At the WC level, W2Ni5Pt (space group P-4m2) (far configuration) (remark: doubtful: the average over energy may be far from the value at the Fermi level itself, and can even change the other way) shows a density of electronic states g(E) within roughly 0.4 eV on either side of the Fermi level of 0.391 states/eV per atom.
At the WC level, HfZr2Ti5N8 (space group R3m) shows a density of electronic states g(E) within roughly 0.4 eV on either side of the Fermi level of 0.400 states/eV per atom.
According to PBEsol, a boron substitutional on phosphorus (B_{P}) (site 1 of 2) in MgPtP (space group Pmc21) (sublattice concentration 1/8) has a density of electronic states g(E) within roughly 0.4 eV on either side of the Fermi level of 0.237 states/eV per atom.
At the r2SCAN level, a nickel substitutional on silicon (Ni_{Si}) (next to 3 Ru, 4 Sc and 2 Ti) in Sc2TiRu3Si3 (space group Cm) (sublattice concentration 1/9) (remark: doubtful: the average over energy may be far from the value at the Fermi level itself, and can even change the other way) shows a density of electronic states g(E) within roughly 0.4 eV on either side of the Fermi level of 0.322 states/eV per atom.
According to HSE06, PtNi2 (space group I41/amd) has a density of electronic states g(E) within roughly 0.4 eV on either side of the Fermi level of 0.367 states/eV per atom, a spin polarization around the Fermi energy of -54.64 % and a maximum local spin moment of 1.132 Bohr magnetons.
At the AM05 level, ScTi2Al4 (space group I4/mmm) shows a density of electronic states g(E) within roughly 0.4 eV on either side of the Fermi level of 0.912 states/eV per atom.
According to HSE06, C40 TaSi2 (space group P6422) has a density of electronic states g(E) within roughly 0.4 eV on either side of the Fermi level of 0.239 states/eV per atom, a Hill-averaged shear modulus GH of 159.4 GPa, an aggregate Young's modulus Y (VRH) of 378.4 GPa, a stiffness matrix element C11 of 390.2 GPa, a stiffness matrix element C12 of 84.28 GPa and a stiffness matrix element C13 of 91.87 GPa. When it is measured, the shear modulus is 151 GPa (295 K, resonant ultrasound spectroscopy), the Young's modulus is 337 GPa (293 K), the C11 is 375.3 GPa (resonant ultrasound spectroscopy), the C12 is 78.4 GPa (resonant ultrasound spectroscopy) and the C13 is 90.1 GPa (resonant ultrasound spectroscopy).
At the PBEsol level, Mn3Pt12Sn (space group P4/mmm) shows a density of electronic states g(E) within roughly 0.4 eV on either side of the Fermi level of 0.752 states/eV per atom, a spin polarization around the Fermi energy of 31.51 % and a maximum local spin moment of 3.798 Bohr magnetons.
At the r2SCAN level, Co2Ni2Cu3 (space group R-3m) shows a density of electronic states g(E) within roughly 0.4 eV on either side of the Fermi level of 0.738 states/eV per atom, a spin polarization around the Fermi energy of -63.05 % and a maximum local spin moment of 1.898 Bohr magnetons.
According to mBEEF, a rhenium substitutional on titanium (Re_{Ti}) in A15 Ti3Pt (sublattice concentration 1/24) has a density of electronic states g(E) within roughly 0.4 eV on either side of the Fermi level of 1.081 states/eV per atom.
According to PBEsol, Sb substituting for Sn (site 2 of 4) in Si6CSn4Ge (space group P1) (1 in 12) has a density of electronic states g(E) within roughly 0.4 eV on either side of the Fermi level of 0.179 states/eV per atom.
At the r2SCAN level, MoPt2-type WPt2 shows a density of electronic states g(E) within roughly 0.4 eV on either side of the Fermi level of 0.501 states/eV per atom.
According to HSE06, a nickel substitutional on palladium (Ni_{Pd}) (site 2 of 3) in Zr3Pd4 (space group R-3) (sublattice concentration 1/16) has a density of electronic states g(E) within roughly 0.4 eV on either side of the Fermi level of 0.524 states/eV per atom.
At the r2SCAN level, Sn substituting for Zn in Ni9ZnSb2 (space group P4/mmm) (1 in 4) shows a density of electronic states g(E) within roughly 0.4 eV on either side of the Fermi level of 0.643 states/eV per atom, a spin polarization around the Fermi energy of -11.29 % and a maximum local spin moment of 0.244 Bohr magnetons.
At the N12 level, Ti substituting for Mn in Mn2ZrCSi (space group Cmcm) (1 in 12) shows a density of electronic states g(E) within roughly 0.4 eV on either side of the Fermi level of 0.731 states/eV per atom, a spin polarization around the Fermi energy of -2.95 %, a total magnetization of the cell of 8.786 Bohr magnetons and a maximum local spin moment of 1.058 Bohr magnetons.
According to r2SCAN+D3(BJ), Ga8TaTe7 (space group P-3m1) (far configuration) has a density of electronic states g(E) within roughly 0.4 eV on either side of the Fermi level of 0.219 states/eV per atom and an E_int of the pair (< 0 for attraction) of -3.432 eV.
According to HISS, neutral interstitial yttrium (Y_{i}) in Y4InS2 (space group P21/m) (28-site supercell) has a density of electronic states g(E) within roughly 0.4 eV on either side of the Fermi level of 0.464 states/eV per atom.
According to PBEsol, W2CoNi2Si4 (space group Imm2) has a density of electronic states g(E) within roughly 0.4 eV on either side of the Fermi level of 0.523 states/eV per atom, a Hill-averaged shear modulus GH of 73.81 GPa, an aggregate Young's modulus Y (VRH) of 197.2 GPa, a polycrystalline Poisson's ratio ν (Hill average) of 0.336, a speed of sound (longitudinal, polycrystalline) of 5.842 km/s and a polycrystalline transverse sound velocity of 2.904 km/s.
According to HSE06, Sc2ZrNiCu2Ga3 (space group Amm2) has a density of electronic states g(E) within roughly 0.4 eV on either side of the Fermi level of 0.366 states/eV per atom.
According to SOGGA, a neutral C vacancy (site 1 of 3) in Zr7C3N4 (space group Cm) (42-atom cell) has a density of electronic states g(E) within roughly 0.4 eV on either side of the Fermi level of 0.271 states/eV per atom.
According to PBEsol, La8Rh3Co (space group R-3m) has a density of electronic states g(E) within roughly 0.4 eV on either side of the Fermi level of 0.976 states/eV per atom.
According to vdW-DF2, GeSiCSn (space group Pmm2) has a density of electronic states g(E) within roughly 0.4 eV on either side of the Fermi level of 0.148 states/eV per atom.
According to PBEsol, TaNbW4Mo2 (space group P-4m2) has a density of electronic states g(E) within roughly 0.4 eV on either side of the Fermi level of 0.439 states/eV per atom.
At the PBEsol+SOC level, an iridium substitutional on aluminum (Ir_{Al}) in CuAl2O4 spinel (25% Ir doping) shows a density of electronic states g(E) within roughly 0.4 eV on either side of the Fermi level of 0.495 states/eV per atom, a total magnetization of the cell of 1.674 Bohr magnetons, a maximum local spin moment of 0.424 Bohr magnetons and a maximum on-site orbital magnetic moment (absolute value) of 0.284 Bohr magnetons.
At the rev-vdW-DF2 level, TaTi2SnSe8 (space group P3m1) shows a density of electronic states g(E) within roughly 0.4 eV on either side of the Fermi level of 0.380 states/eV per atom.
At the TASK level, neutral vanadium on the titanium site (site 2 of 2) in Ti3V2C5 (space group C2/m) (30-site supercell) shows a density of electronic states g(E) within roughly 0.4 eV on either side of the Fermi level of 0.356 states/eV per atom.
At the HISS level, AlB2-type TaB2 (space group P6/mmm) shows a density of electronic states g(E) within roughly 0.4 eV on either side of the Fermi level of 0.257 states/eV per atom.
At the HSE12 level, a neutral Al-on-Mn antisite in Mn2AgAl3 (space group P4/mmm) (24-atom cell) shows a density of electronic states g(E) within roughly 0.4 eV on either side of the Fermi level of 0.248 states/eV per atom, a spin polarization around the Fermi energy of -21.18 %, a total magnetization of the cell of 22.87 Bohr magnetons and a maximum local spin moment of 3.713 Bohr magnetons.
At the LDA level, UO2 (space group Fm-3m) (remark: doubtful) shows a density of electronic states g(E) within roughly 0.4 eV on either side of the Fermi level of 1.581 states/eV per atom and a spin polarization around the Fermi energy of 73.87 %.
According to PBEsol, a neutral Si-on-Mo antisite in VW2MoSi8 (space group P4/mmm) (48-atom cell) has a density of electronic states g(E) within roughly 0.4 eV on either side of the Fermi level of 0.270 states/eV per atom.
At the TPSS level, rock-salt HfC shows a density of electronic states g(E) within roughly 0.4 eV on either side of the Fermi level of 0.150 states/eV per atom.
At the r2SCAN level, ordered PbSi0.5Ge3.5 (space group Imm2) shows a density of electronic states g(E) within roughly 0.4 eV on either side of the Fermi level of 0.086 states/eV per atom and a formation energy referenced to the Imm2 phases of PbSi4 and PbGe4 of 0.502 meV/atom.